Computed values

Within derived from a search for surface states (r2SCAN), Sr$_{2}$SiO$_{4}$ (space group No. 62) (remark: may differ on a face or cut of like energy) is found to have a fraction of the bulk semilocal band gap retained at the surface of 74 %. Within DFT (r2SCAN), Hf$_{2}$TiO$_{6}$ (space group No. 14) is found to have a shear modulus μ of 67 GPa and a modulus of elasticity of 176 GPa. Within HSE06+D3, Mg$_{3}$RuI$_{8}$ (space group No. 10) is found to have a calculated band gap of 2.76 eV. Within hybrid DFT (HSE06), Ba$_{5}$Ge$_{2}$Te$_{2}$ (space group No. 64) is found to have a calculated minimum direct band gap of 0.84 eV and a calculated SOC-corrected band gap of 0.81 eV. Within DFT (r2SCAN), BaFeSb$_{2}$ (space group No. 139) is found to have a net magnetization of 0.00 Bohr magnetons per atom. Within DFT (r2SCAN), the (21-30) PtGa surface (space group No. 194) is found to have a surface energy γ of 1.24 J/m^2. the (110) Cr$_{3}$BO$_{6}$ surface (space group No. 62) was studied in DFT (r2SCAN), where its surface energy γ equals 1.80 J/m^2. Within r2SCAN+rVV10, irarsite (IrAsS) (space group No. 198) is found to have a mass density of 10.22 g cm⁻³, an energy relative to competing phases of 5 meV per atom and a cohesive energy of 5.29 eV/atom. Experimentally, IrAsS (pyrite type, Pa-3) has a density of 10.23 g/cm³ (298 K, X-ray density). PtBiSb (space group No. 198) was studied in DFT (r2SCAN), where its bulk elastic modulus equals 103 GPa. Sc5Mg2Hf2Ga4B16 (space group R-3m) was studied in DFT (r2SCAN), where its mass density equals 5.47 g cm⁻³, its energy relative to competing phases equals 27 meV per atom, its cohesive energy equals 5.77 eV/atom and its density of states at the Fermi level equals 0.22 per eV per atom. Sr$_{3}$(BO$_{3}$)As (space group No. 194) was studied in DFT (r2SCAN), where its shear modulus μ equals 41 GPa and its modulus of elasticity equals 100 GPa. Co$_{2}$Cr$_{3}$O$_{12}$ (space group No. 60) was studied in DFT (r2SCAN), where its mass density equals 3.53 g cm⁻³, its energy relative to competing phases equals 8 meV per atom and its cohesive energy equals 4.75 eV/atom. Within hybrid DFT (HSE06), KAlO(TeO$_{3}$) (space group No. 36) is found to have a calculated minimum direct band gap of 4.84 eV and a calculated SOC-corrected band gap of 4.81 eV. Within r2SCAN+rVV10, Hf$_{2}$ON$_{2}$ (space group No. 1) is found to have a mass density of 10.56 g cm⁻³, an energy relative to competing phases of -6 meV per atom and a cohesive energy of 7.69 eV/atom. Zr$_{3}$Pt$_{2}$N$_{2}$ (space group No. 166) was studied in DFT (r2SCAN), where its volume equals 14.8 Å3/atom. LiMg$_{2}$Zn$_{3}$ (space group No. 194) was studied in DFT (r2SCAN), where its mass density equals 4.29 g cm⁻³, its energy relative to competing phases equals 13 meV per atom, its cohesive energy equals 1.73 eV/atom and its density of states at the Fermi level equals 0.31 per eV per atom. Measurements on LiMg2Zn3 (MgNi2-type superstructure, P63/mmc) find a density of 4.03 g/cm³. Within DFT (r2SCAN), La$_{23}$Se$_{32}$ (space group No. 1) is found to have an E$_{form}$ of -2.32 eV/atom. Within DFT (r2SCAN), the (001) surface of BaSrRu4As4 (space group P4/mmm) is found to have a surface energy γ of 0.68 J/m^2. Within DFT (r2SCAN), Sr$_{8}$Mn$_{2}$FeN$_{8}$ (space group No. 12) is found to have an E$_{form}$ of -0.85 eV/atom. Within hybrid DFT (HSE06), NaInTe2 (space group I4/mcm) is found to have a volume of 31.6 Å3/atom. As measured, NaInTe2 (I4/mcm) has a volume of 31.53 Å³/atom (diffraction). NiSnP$_{2}$S$_{6}$ (space group No. 146) was studied in r2SCAN+rVV10, where its E$_{form}$ equals -0.35 eV/atom. GaAlSe$_{3}$ (space group No. 62) was studied in r2SCAN+rVV10, where its net magnetization equals 0.00 Bohr magnetons per atom. Within DFT (r2SCAN), CoWTe$_{4}$ (space group No. 31) is found to have a bulk elastic modulus of 27 GPa. Within hybrid DFT (HSE06), CsScRu(CN)$_{6}$ (space group No. 216) is found to have a calculated minimum direct band gap of 4.42 eV and a calculated SOC-corrected band gap of 4.16 eV. Within DFT (r2SCAN), the (11-21) surface of VTcSi4 (space group P6422) (remark: may be polar) is found to have a surface energy γ of 2.06 J/m^2. Within DFT (r2SCAN), He at an interstitial site in Hf(CN$_{2}$)$_{2}$ (space group No. 136) is found to have a binding energy E$_{b}$ of one inserted He atom of 0.00 eV, a ΔV$_{rel}$(He_i) of -0.1 Å^3 and a Δμ$_{tot}$ of the cell upon incorporation of a single He atom of 0.00 Bohr magnetons. Mo$_{4}$PdAuN$_{2}$ (space group No. 10) was studied in DFT (r2SCAN), where its energy relative to competing phases equals 46 meV per atom and its density of states at the Fermi level equals 0.49 per eV per atom. Within hybrid DFT (HSE06), LiCuSiS$_{3}$ (space group No. 9) is found to have a calculated band gap of 3.06 eV. Within hybrid DFT (HSE06), Mg$_{21}$Ti$_{6}$O$_{26}$ (space group No. 225) is found to have a calculated band gap of 1.28 eV. The (10-12) surface of Ta3C (space group P63/mmc) was studied in DFT (r2SCAN), where its surface energy γ equals 2.64 J/m^2. ZnBeTe2 (space group I-42d) was studied in DD-r2SCANH with spin-orbit coupling, where its DD-r2SCANH minimum direct gap minus fundamental gap equals 0.07 eV. Within DFT (r2SCAN), Sc$_{2}$CuAgSn$_{2}$ (space group No. 115) is found to have a net magnetization of 0.00 Bohr magnetons per atom.